DFT results

## NbPt2SSe5 (space group P3m1)
MS1 results
density of states within about 0.2 eV of the Fermi level: 0.265 states/eV per atom

## manganese oxide Mn2O3 (space group R-3, #148), (0001) in-plane biaxial strain of -2%
GGA-PBEsol results
largest spin moment on one atom: 4.599 μB
energy relative to the unstrained cell: 6.716 meV/atom
mean in-plane stress, positive in tension: -5.647 GPa
expt.: unstrained Mn2O3 (Pbca): ordered moment = 3.5 μB (for Mn, 2 K, neutron powder diffraction)

## Ca-Pb compound CaPb3 (space group Pm-3m, #221)
GW (G0W0 from PBE) results
remark: doubtful
density of states within about 0.2 eV of the Fermi level: 0.514 states/eV per atom
mean Fermi velocity: 4.681 10⁵ m/s

## CrPSiO (space group Pmc2_1, #26), ↑↑↓↓ spin order
AM05 results
density of states within about 0.4 eV of the Fermi level: 0.377 states/eV per atom
largest spin moment on one atom: 3.136 μB
energy relative to the parallel start: -86.68 meV per Cr atom

## Pb2Mg2SSe3 (space group P4mm)
mTASK results
hole mass (harmonic mean over directions): 0.263 m_e

## sodium thorium phosphide Na2ThP2 (space group P-3m1, #164)
GGA-PBEsol results
bulk modulus: 50 GPa

## Fe-Co-Pt-Ni compound Fe6Co2Pt3Ni (space group Amm2, #38), (100) in-plane biaxial strain of +1.5%
SevenNet-l3i5 (machine-learned potential) results
volume: 12.9 Å³ per atom

## Bi2S2Te (space group I4/mmm, #139)
rMS-RPBEl results
remark: doubtful: it includes the strain energy of another functional's geometry
formation energy: 0.01 eV per atom

## Ta-Co-Mo compound Ta3Co2Mo4 (space group P-3m1, #164)
GGA-PBEsol results
density of states within about 0.2 eV of the Fermi level: 1.007 states/eV per atom
spin polarisation near the Fermi level: 11.17 %
largest spin moment on one atom: 1.248 μB

## C7H3ClN2O2 (space group P-1), at 3 GPa
SevenNet-0+D3(BJ) (machine-learned potential) results
volume: 10.3 Å³ per atom
expt.: C7H3ClN2O2 (P-1) at ambient pressure: volume = 12.91 Å³/atom (294 K, diffraction)

## Li3ScAs2 (space group P-3m1)
SevenNet-l3i5 (machine-learned potential) results
shear modulus (Hill average): 32.94 GPa
Young's modulus (Hill average): 82.77 GPa
elastic constant C11: 110.6 GPa
elastic constant C12: 36.05 GPa
elastic constant C13: 31.51 GPa
elastic constant C33: 92.83 GPa

## Ca-Zn compound CaZn (space group Pm-3m, #221)
PET-OMAD-S (machine-learned potential) results
longitudinal speed of sound in a polycrystal: 4.354 km/s
transverse speed of sound in a polycrystal: 2.588 km/s
elastic Debye temperature: 297.8 K

## Al4CO4 (space group Cmc2_1, #36), +1% strain applied along the [001] axis
HSE06@PBE results
theoretical smallest direct gap: 5.243 eV

## Ir2AgCu4 (space group R3m)
GGA-PBEsol results
volume: 13.1 Å³ per atom

## lithium lead chromium oxide Li2PbCrO4 (space group I-42m, #121)
SevenNet-l3i5 (machine-learned potential) results
remark: doubtful: the cell is unstable against strain in DFT
bulk modulus: 63 GPa

## Mg2SnSiN4 (space group I-42m, #121), -0.5% strain applied along the [001] axis
r²SCAN results
median energy of the optical transitions: 7.680 eV
energy relative to the unstrained cell: 0.179 meV/atom
uniaxial stress, positive in tension: -0.849 GPa